When Al3B3P4As2 in Cm is calculated with SCAN0, the calculated widest gap near the Fermi level is 2.069 eV and the calculated gap between filled and empty levels is 2.069 eV.
Measurements on SnO2 (P42/mnm) find a band gap of 3.62 eV (rutile, 298 K). When rutile SnO2 in P4_2/mnm is calculated with HSE06, the calculated widest gap near the Fermi level is 2.793 eV and the calculated gap between filled and empty levels is 2.793 eV.
When a neutral Pd vacancy in RbKPdBr4 in Pmmm (28-atom cell) is calculated with DD-r²SCANH (remark: doubtful), the calculated widest gap near the Fermi level is 3.449 eV.
When SnC2O4 in C2/c is calculated with r2SCAN, the calculated widest gap near the Fermi level is 2.840 eV and the calculated gap between filled and empty levels is 2.840 eV.
We ran HSE06 on MgCa2Li4Si2N6 in C2/m and found that its calculated widest gap near the Fermi level is 4.590 eV and its calculated gap between filled and empty levels is 4.590 eV.
We ran MS0 on ordered In0.875Ga0.125P0.75As0.25 in P3m1 and found that its calculated widest gap near the Fermi level is 0.324 eV and its calculated gap between filled and empty levels is 0.324 eV.
We ran HSE06 on Ag substituting for V in TaVO5 in Pnma (1 in 4) and found that its calculated widest gap near the Fermi level is 1.642 eV, its calculated gap between filled and empty levels is 1.642 eV, its net spin moment of the cell is 2 μB and its largest spin moment on one atom is 0.425 μB.
When Y substituting for Ca in CaO2 in C2/c (5.56% Y) is calculated with r2SCAN, the calculated widest gap near the Fermi level is 2.419 eV and the calculated gap between filled and empty levels is 0.000 eV.
When ordered In0.4Al0.6P0.2Sb0.8 in Imm2 is calculated with HSE06, the calculated widest gap near the Fermi level is 0.974 eV and the calculated gap between filled and empty levels is 0.974 eV.
We ran optB86b-vdW on PbK2SSe in P-1 and found that its calculated widest gap near the Fermi level is 1.169 eV and its calculated gap between filled and empty levels is 1.169 eV.
When Mg substituting for Ge in Zr3GeO8 in I-42m (1 in 4) is calculated with r2SCAN, the calculated widest gap near the Fermi level is 4.487 eV and the calculated gap between filled and empty levels is 0.000 eV.
We ran r2SCAN on a neutral native Cd interstitial (Cd(i)) in CdCaBaSb2 in Cmc2_1 (30-atom cell) and found that its calculated widest gap near the Fermi level is 0.250 eV and its calculated gap between filled and empty levels is 0.250 eV.
We ran r²SCANh on ordered Ga0.5Al0.5P0.75Sb0.25 in Amm2 and found that its calculated widest gap near the Fermi level is 0.982 eV and its calculated gap between filled and empty levels is 0.982 eV.
We ran r2SCAN on the neutral Cr vacancy (V(Cr)) (site 1 of 2) in TaCr3Ag2S8 in P2/m (28-atom cell) (remark: not the ground state) and found that its calculated widest gap near the Fermi level is 0.479 eV and its calculated gap between filled and empty levels is 0.000 eV.
As measured, Ag3PS4 (Pmn21) has a band gap of 2.43 eV (powder, diffuse reflectance). When Ag3PS4 in Pmn2_1 is calculated with BEEF-vdW, the calculated widest gap near the Fermi level is 1.257 eV and the calculated gap between filled and empty levels is 1.257 eV.
In the lab, AlCuSe2 (I-42d) shows a band gap of 2.67 eV (direct). When chalcopyrite AlCuSe2 is calculated with PBEsol0+SOC, the calculated widest gap near the Fermi level is 2.920 eV and the calculated gap between filled and empty levels is 2.920 eV.